According to PBE+D3(BJ), HfCl4 (P2/c) (-1% uniaxial strain along [001]) has a mean electron effective mass of 2.57 electron masses.
At the r2SCAN+rVV10 level, WMo3Te8 (Pmm2) (remark: doubtful) shows a mean electron effective mass of 0.48 electron masses.
According to PBEsol, Zn3InAlO6 (R3m) has a volume of 11 Å³ per atom.
According to PET-OMat-S (machine-learned potential), TaVSe5 (I4mm) has a volume of 38 Å³ per atom.
According to PBE, MgCuP (Pnma) has a formation energy of -0.4 eV per atom.
According to PET-OMat-S (machine-learned potential), TiFeO4 (C222) (+0.75% strain applied along the [110] axis) has a volume of 12 Å³ per atom.
At the PBEsol level, MgHgZnTe3 (Imm2) shows a volume of 32 Å³ per atom.
According to r²SCAN, MnNiP (P-62m) (+1.6% biaxial strain parallel to (11-20)) has a density of states within about 0.2 eV of the Fermi level of 0.600 states/eV per atom, a spin polarisation near the Fermi level of -13.73 % and a largest spin moment on one atom of 3.146 μB.
According to r²SCAN, In2B3P5 (Imm2) has a density of 4.242 g/cm³, a mean distance to the nearest neighbour of 2.110 Å, a lattice constant a of 3.502 Å, a lattice constant b of 17.66 Å, a lattice constant c of 5.276 Å and a mean distance from the P site to its first shell of neighbours of 2.051 Å.
According to PET-MAD-S 1.6 (machine-learned potential), In4GaAlP6 (P3m1) has a lowest optical phonon at the zone centre (negative if imaginary) of 37.37 cm⁻¹.
At the MACE-MPA-0 (machine-learned potential) level, ScBa2TaO6 (Amm2) shows a volume of 15 Å³ per atom.
According to MS2, Hf2TaC3 (P-3m1) has a calculated band gap of 0.0 eV.
At the PET-OMat-S (machine-learned potential) level, Ti2Nb2VN5 (I4mm) (remark: without LO-TO splitting) shows a highest zone-center phonon frequency of 653 cm⁻¹.
According to MACE-MPA-0 (machine-learned potential), Mn2FeCo3Ni6 (Pmm2) (remark: without LO-TO splitting) has a highest zone-center phonon frequency of 259 cm⁻¹.
According to LDA, SnSi7 (I-42m) has a hole mass (harmonic mean over directions) of 0.197 m_e, a shear modulus (Hill average) of 55.01 GPa, a Young's modulus (Hill average) of 135.8 GPa, an elastic constant C11 of 140.4 GPa and an elastic constant C12 of 57.32 GPa.
At the LDA level, tetradymite-type Sb2SeTe2 (R-3m) (+3% uniaxial strain along [11-20]) shows a volume of 30 Å³ per atom. Experimentally, unstrained Sb2SeTe2 (R-3m) has a volume of 30.32 Å³/atom (302 K, diffraction).
At the SevenNet-0 (machine-learned potential) level, Ga (Cmce) (+1% biaxial strain parallel to (100)) (remark: doubtful: it relaxed to a cell whose proportions differ from the given one's by over 8%) shows a volume of 20 Å³ per atom. When unstrained Ga (Cmce) is measured, the volume is 19.47 Å³/atom (diffraction).
According to r²SCAN, normal spinel Mg2SnO4 has a lowest optical phonon at the zone centre (negative if imaginary) of 152.7 cm⁻¹, a mean electronic relative permittivity of 3.510, a long-wavelength refractive index (mean over directions) of 1.873 and a birefringence (extraordinary less ordinary index) of 0.000.
At the LDA level, Mg3NiO4 (Pm-3m) shows a largest spin moment on one atom of 1.141 μB.
At the WC level, KSbF6 (P42/mcm) (at a pressure of 2.5 GPa) shows a mean electron effective mass of 1.05 electron masses.
At the GLLB-SC level, ScGaO3 (C2/m) (-3% strain applied along the [100] axis) shows a calculated band gap of 6.4 eV.
According to PBE, Y4Co3Ga16 (P4/mmm) has a lattice constant a of 6.035 Å and a lattice constant c of 11.13 Å.
At the r²SCAN level, Nb8CN7 (C2/m) shows a formation energy of -1.3 eV per atom.
According to SevenNet-0 (machine-learned potential), Ba3Mg2HgB3O9F3 (R3) has an elastic constant C44 of 16.55 GPa, a Poisson's ratio (Hill average) of 0.377, a longitudinal speed of sound in a polycrystal of 4.454 km/s, a transverse speed of sound in a polycrystal of 1.982 km/s and an elastic Debye temperature of 271.9 K.
According to PBE, GeSi2O6 (C222) (+2% biaxial strain parallel to (100)) has a calculated smallest direct gap of 4.446 eV.
At the PBEsol level, Ta5N6 (P63/mcm) shows a lattice constant a of 5.171 Å, a lattice constant c of 10.35 Å, a density of 13.70 g/cm³ and a mean distance to the nearest neighbour of 2.138 Å. In the lab, it shows a = 5.16, c = 10.27 Å (hexagonal, X-ray and neutron diffraction).
At the HSE06@PBE level, In3GaTeSe3 (P3m1) (+1.5% shear deformation between [11-20] and [1-100]) shows a calculated band gap of 0.6 eV.
According to LDA, Hf3Ti3C4 (P3m1) (remark: doubtful: it includes the strain energy of another functional's geometry) has a formation energy of -0.8 eV per atom.
At the LDA level, alpha-GaPO4 (P3121) shows a calculated band gap of 4.5 eV. In the lab, it shows a band gap of 7.1 eV.
At the PBE level, ZrTiN2 (P4/mmm) (-2.4% biaxial strain parallel to (001)) shows a lattice constant a of 3.075 Å, a lattice constant c of 4.489 Å, a density of 6.537 g/cm³, a mean distance to the nearest neighbour of 2.174 Å, a shortest distance from Ti to its first shell of neighbours of 2.174 Å and a longest distance from Ti to its first shell of neighbours of 2.244 Å.
According to PBEsol, V3Te4 (P63/m) has a density of states within about 0.4 eV of the Fermi level of 0.711 states/eV per atom.
At the PET-OMAD-S (machine-learned potential) level, hexagonal BaBr2 shows a bulk modulus of 31 GPa. Experimentally, BaBr2 (Pnma) has a bulk modulus of 38.6 GPa.